DFT results

As measured, undoped AgNCO (Cmcm) has an optical gap of 4.0 eV (optical). DD-r2SCANH predicts that Na replacing Ag (Na_Ag) in AgNCO (Cmcm) (Na doping level: 25%) has a calculated max. energy gap near E_F of 5.274 eV and a calculated E_gap (HOMO-LUMO) of 5.274 eV.

DFT-HSE06 gives the (11-20) surface plane of Ca2LuSbO6 (R-3) (5.7 Å slab) a specific surface energy of 1.16 J/m^2.

DFT-r2SCAN predicts that In replacing Au (In_Au) (site 1 of 2) in AuCuSn2 (P-1) (site fraction 1/6) has an electronic density of states near the Fermi level (within about 0.4 eV) of 0.350 states/eV per atom.

TASK gives Sr3Pd3Si (P-1) an electronic density of states near the Fermi level (within about 0.4 eV) of 0.373 states/eV per atom.

vdW-DF3-opt1 predicts that Si4CGe3 (Cm) has a heat of formation of 0.22 eV/atom.

DFT-PBEsol predicts that RuRh2Pt (I4/mmm) (remark: without LO-TO splitting) has a maximum zone-center phonon frequency (no LO-TO splitting) of 217 1/cm.

DFT-r2SCAN predicts that Ti replacing Al (Ti_Al) (next to 1 As and 3 Sb) in Al4PAsSb2 (P3m1) (site fraction 1/36) has an a of 4.141 Å, a lattice parameter c of 13.72 Å, an average distance from the impurity site to the 4 nearest atoms of 2.624 Å and a relative change in mean atomic volume of 0.192 %.

HISS gives a two-dimensional (2D) nanosheet of OsO2Cl2 (I4/mmm) (1-layer) (remark: doubtful) a maximum local spin moment of 0.535 Bohr magnetons.

DFT-PBEsol predicts that Lu replacing In (Lu_In) in Pd3In (Pm-3m) (site fraction 1/8) has a substitution energy E_sub of -1.82 eV.

DFT-PBEsol gives Pb replacing Al (Pb_Al) in Ga3AlBAs5 (Imm2) (site fraction 1/5) a substitution energy E_sub of 2.15 eV.

DFT-HSE06 predicts that the (11-20) surface plane of Sr2TeBr2 (P-3m1) (4.7 Å slab) has an ionisation energy of 6.00 eV.

DFT-r2SCAN predicts that the (11-20) surface of PtPdAgB (R3m) (9.2 Å film) has a WF of 4.61 eV.

r2SCAN+D3(BJ)+SOC predicts that the (11-20) surface of Sc2PAs (R-3m) (9.4 Å film) has a WF of 4.32 eV.

DFT-r2SCAN gives In replacing Cu (In_Cu) in stannite-type Cu2HgSnTe4 (site fraction 1/8) an a of 6.320 Å, a lattice parameter c of 12.58 Å, an average distance from the impurity site to the 4 nearest atoms of 2.836 Å and a relative change in mean atomic volume of 3.733 %.

DFT-r2SCAN predicts that Mg2Cu2HfSiO8 (C2/m) has a maximum local spin moment of 0.671 Bohr magnetons.

optB88-vdW gives the (111) surface plane of CoPt3 (Pm-3m) (11.1 Å slab) a magnetization M of 0.71 μ_B/atom.

PET-MAD-S 1.6 (machine-learned potential) gives Sr4LiAg3Te4F4 (I-42m) a polycrystalline shear modulus in the Voigt-Reuss-Hill approximation of 23.10 GPa, an isotropic Young's modulus in the Voigt–Reuss–Hill (VRH) scheme of 59.94 GPa, a maximum phonon frequency at Γ (simulation cell) of 302.1 1/cm, an excess enthalpy over a mechanical mixture of P4/nmm SrLiTeF and P4/nmm SrAgTeF of 1.556 meV/atom, a Poisson's ratio from the Hill-averaged bulk and shear moduli of 0.298 and a longitudinal sound speed in the polycrystalline material of 3.717 km s⁻¹.

WC predicts that a neutral interstitial N atom (N_i) in TaTi2C2Si (P-3m1) (48-atom host supercell) has an electronic density of states near the Fermi level (within about 0.4 eV) of 0.285 states/eV per atom.

N12 predicts that Cl replacing Se (Cl_Se) (next to 1 Ca and 5 La) in CaLa4Se5 (I4/m) (site fraction 1/15) (remark: doubtful: it includes the strain energy of another functional's geometry) has a substitution energy E_sub of 0.68 eV.

BEEF-vdW predicts that the (110) surface plane of NiAg8 (I4/mmm) (18.0 Å slab) has an electronic density of states near the Fermi level (within about 0.2 eV) of 0.336 states/eV per atom.

PET-MAD-S 1.6 (machine-learned potential) predicts that In substituting for Zn in defect chalcopyrite ZnGa2Se4 (I-4) (1 in 5) has a substitution energy E_sub of 0.49 eV.

DFT-r2SCAN gives a neutral K vacancy (site 1 of 2) in K2PbHfSe4 (P2/m) (32-atom cell) a mean outward relaxation of the nearest neighbours around the defect of 0.028 Å and a greatest distance moved by any host atom of 0.164 Å.

DFT-PBEsol predicts that a neutral missing Ag atom (V_Ag) in RbLiAg2Br4 (I222) (32-atom supercell, referenced to the pure elements) has a formation enthalpy of 0.58 eV.

MS2 gives ZnSiO3 (zinc metasilicate) (R3c) a calculated band gap E_g of 4.02 eV.

optPBE-vdW gives Cd substituting for Ga (next to 6 Ga, 1 Pd and 7 Ru) in Ru5PdGa6 (C2/m) (1 in 12) (remark: doubtful: it includes the strain energy of another functional's geometry) a substitution energy E_sub of 1.58 eV.

DFT-PBEsol predicts that the (100) surface of ZrTi2In5 (I4/mmm) (8.5 Å film) has an electronic density of states near the Fermi level (within about 0.2 eV) of 0.905 states/eV per atom.

DFT-r2SCAN predicts that the (110) surface plane of Fe2Nb2O7 (C2/m) (10.0 Å slab) has a specific surface energy of 0.29 J/m^2.

DFT-HSE06 gives a neutral missing Nb atom (Va_Nb) (site 2 of 2) in TaNb4VN6 (R3) (48-atom supercell, referenced to the pure elements) (remark: doubtful: it includes the strain energy of another functional's geometry) a formation enthalpy of 3.15 eV.

r2SCAN+D3(BJ) predicts that a neutral Al-on-C antisite (Al_C) in Ti8AlC4 (C2/m) (26-atom host supercell) has an electronic density of states near the Fermi level (within about 0.4 eV) of 0.641 states/eV per atom.

DFT-r2SCAN gives Sc8Ag4ZnCd3 (Fmm2) a heat of formation of -0.32 eV/atom.

SG4 gives W replacing As (W_As) in TaAs (tantalum monoarsenide) (I4_1md) (W doping level: 5.56%) a calculated E_gap (HOMO-LUMO) of 0.000 eV.

SCAN gives a neutral Al-on-Ni antisite (Al_Ni) in MgRuNiAl (F-43m) (32-atom supercell, referenced to the pure elements) (remark: doubtful: it includes the strain energy of another functional's geometry) a formation enthalpy of 0.18 eV.